1. In4PAs3 (space group I-42m, No. 121): GGA-PBEsol mean atomic volume 27.3 Å^3/atom
2. TiAu (space group Pmma, No. 51), at 9 GPa: SCAN (remark: doubtful) mean atomic volume 15.6 Å^3/atom; vs experiment: TiAu (Pm-3m) at ambient pressure: volume = 17.23 Å³/atom (diffraction)
3. Sn3SSe5 (space group P3m1, No. 156): optB88-vdW mean atomic volume 26.8 Å^3/atom
4. Ag3HBr2 (space group P-3m1, No. 164): RPBE mean atomic volume 21.0 Å^3/atom
5. MnHgPI (space group P3m1): GGA-PBE mean atomic volume 26.6 Å^3/atom
6. MgCuGe2O6 (space group R3, No. 146), at 6 GPa: GGA-PBEsol mean atomic volume 9.5 Å^3/atom
7. Ba2ZrTiO6 (space group Fm-3m, No. 225), +0.5% biaxial strain in the (001) plane: SCAN mean atomic volume 13.8 Å^3/atom
8. marcasite-type RuP2 (space group Pnnm, No. 58), +2% uniaxial strain along [100]: GGA-PBEsol mean atomic volume 14.4 Å^3/atom; vs experiment: unstrained RuP2 (Pnnm): volume = 14.42 Å³/atom (diffraction)
9. Bi2Te3 (space group R-3m, No. 166): GFN1-xTB (tight binding) mean atomic volume 30.3 Å^3/atom; vs experiment: volume = 33.95 Å³/atom (diffraction)
10. orthorhombic tridymite (SiO2) (space group C2221), -2.4% biaxial strain in the (100) plane: Vashishta (force field) mean atomic volume 13.8 Å^3/atom; vs experiment: unstrained SiO2 (C2221): volume = 15.08 Å³/atom (diffraction)
11. Ba3In2O3Te3 (space group Imm2, No. 44): r²SCAN mean atomic volume 29.4 Å^3/atom
12. TaPF (space group P3m1, No. 156), +1% uniaxial strain along [1-100]: PBE+D3(BJ) mean atomic volume 16.6 Å^3/atom
13. Fe4Ta2O9 (space group P-3c1, No. 165), -1.5% biaxial strain in the (0001) plane: GGA-PBE mean atomic volume 11.1 Å^3/atom
14. body-centered cubic Mo, at 20 GPa: PBE+rVV10L mean atomic volume 14.7 Å^3/atom; vs experiment: Mo (Im-3m) at ambient pressure: volume = 15.57 Å³/atom (diffraction)
15. HfSn3O8 (space group Pmmm, No. 47), +3% biaxial strain in the (010) plane: PET-OMat-S (machine-learned potential) mean atomic volume 13.3 Å^3/atom
16. HfTiC (space group R3m, No. 160), +1% biaxial strain in the (10-10) plane: PET-OMAD-S (machine-learned potential) mean atomic volume 14.7 Å^3/atom
17. wurtzite GaAs: PW91 mean atomic volume 23.7 Å^3/atom; vs experiment: GaAs (F-43m): volume = 22.59 Å³/atom (diffraction)
18. Co2NiGe6 (space group P-3m1, No. 164): PET-OMat-S (machine-learned potential) mean atomic volume 15.2 Å^3/atom
19. cubic AlN (space group F-43m, No. 216): LDA mean atomic volume 10.2 Å^3/atom; vs experiment: AlN (P63mc): volume = 10.43 Å³/atom (diffraction)
20. SnMgO2 (space group Cm, No. 8): rev-vdW-DF2 mean atomic volume 13.9 Å^3/atom
21. KLiBi2O6 (space group R32), -3% uniaxial strain along [1-100]: GGA-PBEsol mean atomic volume 13.4 Å^3/atom
22. ZnO (space group P4/nmm, No. 129): rev-vdW-DF2 mean atomic volume 13.8 Å^3/atom; vs experiment: ZnO (P63mc): volume = 11.90 Å³/atom (293 K, diffraction)
23. anti-CdCl2-type Cs2O: SevenNet-l3i5+D3(BJ) (machine-learned potential) mean atomic volume 34.4 Å^3/atom; vs experiment: volume = 33.10 Å³/atom (diffraction)
24. ZrTaC2 (space group R-3m, No. 166), +2.4% uniaxial strain along [0001]: rev-vdW-DF2 mean atomic volume 12.0 Å^3/atom
25. h-BN: GFN1-xTB (tight binding) mean atomic volume 9.2 Å^3/atom; vs experiment: volume = 9.04 Å³/atom (diffraction)
26. Ta2NbAl6 (space group C222, No. 21): PET-OMat-S (machine-learned potential) mean atomic volume 16.9 Å^3/atom
27. In2AsSb (space group P3m1, No. 156): rSCAN mean atomic volume 31.6 Å^3/atom
28. C15 MgZn2 (space group Fd-3m, No. 227): GGA-PBEsol mean atomic volume 15.9 Å^3/atom; vs experiment: MgZn2 (P63/mmc): volume = 16.23 Å³/atom (diffraction)
29. 2H-GaP, +1.2% uniaxial strain along [11-20]: rVV10 mean atomic volume 21.3 Å^3/atom; vs experiment: unstrained GaP (F-43m): volume = 20.24 Å³/atom (diffraction)
30. MgAgC2 (space group P-6m2, No. 187), at 6 GPa: GGA-PBE mean atomic volume 14.0 Å^3/atom
31. Ga3B2P5 (space group R3m, No. 160): LDA mean atomic volume 16.3 Å^3/atom
32. Sr2CuSbO6 (space group Fm-3m, No. 225), -1% uniaxial strain along [001]: MACE-MPA-0 (machine-learned potential) mean atomic volume 12.8 Å^3/atom